Formula & Space group & System & Theory & Remark & Result & experimental value \\
\hline
tetragonal Zn4SSe2Te & I-4, No. 82 & neutral antisite zinc on the sulfur sublattice, 32-atom host supercell, chemical potentials taken from the elemental phases & r2SCAN & - & energy of formation 4.7 eV & - \\
Sr14CaMg & P4/mmm & neutral Sr vacancy (site 5 of 5), 32-atom cell & HSEsol & - & density of states within about 0.4 eV of the Fermi energy 1.065 states/eV per atom & - \\
Ag4Cu3Al & R3m & (11-20) surface, 4.2 Å film & PBEsol & - & calculated band gap E_g 0.0 eV & - \\
CrFe5Ni6 & C2/m & (100) surface, 18.2 Å film & PBEsol & doubtful & surface energy 2.5 J/m² & - \\
orthorhombic TiHfCN & Pmm2, No. 25 & - & PBEsol & - & density of states within about 0.4 eV of the Fermi energy 0.278 states/eV per atom & - \\
B6AlInSb6As2 & Fmm2 & - & r2SCAN & - & density ρ 5.650 g/cm^3; ⟨d_NN⟩ 2.298 angstrom; lattice constant a 7.571 angstrom; unit-cell parameter b 7.622 angstrom; unit cell dimension c 22.15 angstrom; average bond length from Al to its 4 closest atoms 2.523 angstrom & - \\
TlInSe & - & (100) film, about 11 Å thick (on the ordered crystal's own axes), with Cs for the outermost Tl & PBEsol & - & ⟨d_NN⟩ 2.945 angstrom; thickness between the outermost atoms 9.664 angstrom; distance from a substituted site to the nearest host atom in the film 3.371 angstrom & - \\
rhombohedral Cd4ZnSSe4 & R3m, No. 160 & (11-20) facet, film 4.2 angstroms in thickness & PBEsol & - & ionisation energy 5.8 eV & - \\
B20 ruthenium monosilicide & - & ruthenium-site chromium, 1 in every 16 substituted & PET-OMat-S+D3(BJ) (machine-learned potential) & - & energy of substitution 0.8 eV & - \\
monoclinic Sc3Fe8Ga & Cm, No. 8 & iron-site cobalt (site 1 of 4), 1 in every 24 substituted & HSE06 & doubtful: it includes the strain energy of another functional's geometry & energy of substitution -0.6 eV & - \\
trigonal NiCuSn2 & P-3m1, No. 164 & tin-site indium, 1 in every 18 substituted & PBEsol & - & density of states within about 0.4 eV of the Fermi energy 0.405 states/eV per atom & - \\
ZrSn3S5Te3 & P3m1 & I substituting for S (site 1 of 5), 1 in 15 & LDA & - & density of states within about 0.4 eV of the Fermi energy 0.295 states/eV per atom & - \\
NbVRu2 & P4/mmm & (110) surface, 4.1 Å film & HSE06 & doubtful: it includes the strain energy of another functional's geometry & surface energy 2.9 J/m² & - \\
Ca3Pt2Au & Cmmm & (100) surface, 7.4 Å film & AM05 & - & calculated band gap E_g 0.0 eV & - \\
trigonal ZrMoS4 & P-3m1, No. 164 & sulfur-site bromine (site 4 of 4), 1 in every 32 substituted & r2SCAN & - & density of states within about 0.4 eV of the Fermi energy 0.304 states/eV per atom & - \\
cubic Cu7Al & Fm-3m, No. 225 & neutral copper-site vacancy (next to 2 Al and 10 Cu), supercell size: 32 atoms, chemical potential limit: Cu-rich & LDA & doubtful: it includes the strain energy of another functional's geometry & energy of formation 1.3 eV & - \\
monoclinic VSn2Se6 & C2/m, No. 12 & freestanding sheet, 1-layer & BEEF-vdW & doubtful: it includes the strain energy of another functional's geometry & formation energy -0.3 eV per atom & - \\
orthorhombic iridium monoboride (IrB) & Cmcm, No. 63 & iridium-site cobalt, 1 in every 16 substituted & r2SCAN & - & density of states within about 0.4 eV of the Fermi energy 0.139 states/eV per atom & - \\
tetragonal Ti2Ag & I4/mmm, No. 139 & titanium-site tin, 1 in every 18 substituted & r2SCAN & - & energy of substitution -0.3 eV & - \\
tetragonal CaYSe2F & P4/nmm, No. 129 & (100) facet, film 7.9 angstroms in thickness & r2SCAN+D3(BJ)-ATM & - & ionisation energy 5.1 eV & - \\
rhombohedral Pt2Cu & R-3m, No. 166 & (0001) facet, film 13.2 angstroms in thickness & BEEF-vdW & - & WF 5.9 eV & - \\
Hf2CBi & P63/mmc & - & SevenNet-0 (machine-learned potential) & - & K_0 119 GPa & - \\
monoclinic Li2Cu2TeO6 & C2/m, No. 12 & neutral copper-site vacancy, 33-atom supercell & PBEsol & - & total spin magnetic moment of the cell 1 Bohr magnetons; maximum local spin moment 0.523 Bohr magnetons & - \\
pyrite-type PbO2 & Pa-3 & Ru substituting for Pb, 1 in 8 & PBEsol & doubtful: the moment doesn't fit the electron count, so bands are partly filled on this k-mesh & calculated energy gap between occupied and unoccupied states 0.000 eV & - \\
orthorhombic TiWMoAl9 & Fmm2, No. 42 & - & r2SCAN & - & density of states within about 0.4 eV of the Fermi energy 0.327 states/eV per atom & - \\
tetragonal MoPt6Pd & P4/mmm, No. 123 & platinum-site gold (next to 4 Pd and 8 Pt), 1 in every 24 substituted & HSE06 & - & density of states within about 0.4 eV of the Fermi energy 0.690 states/eV per atom & - \\
cubic gold (Au) & Im-3m, No. 229 & substitutional niobium dopant, 1 in every 32 substituted & mBEEF & doubtful: it includes the strain energy of another functional's geometry & energy of substitution -0.2 eV & - \\
orthorhombic Ca2CdSb2 & Cmc21, No. 36 & - & HSE06 & - & formation energy -0.9 eV per atom & - \\
tetragonal La2ScAg & P4mm, No. 99 & - & PBEsol & - & volume per atom 27 A^3/atom & - \\
TiV4Pt5 & P4/mmm & (110) surface, 3.8 Å film & r2SCAN+D3(BJ) & - & WF 4.6 eV & - \\
chalcopyrite CuAlSe2 & I-42d & Cd substituting for Cu, 1 in 10 & BEEF-vdW & - & calculated widest band gap in the vicinity of the Fermi level 0.995 eV; calculated energy gap between occupied and unoccupied states 0.000 eV & undoped CuAlSe2 (I-42d): band gap = 2.65 eV \\
tetragonal Sr3AlO4F & I4/mcm, No. 140 & strontium-site calcium (10-fold site), 1 in every 12 substituted & DD-PBE0 & - & calculated widest band gap in the vicinity of the Fermi level 6.939 eV; calculated energy gap between occupied and unoccupied states 6.939 eV & - \\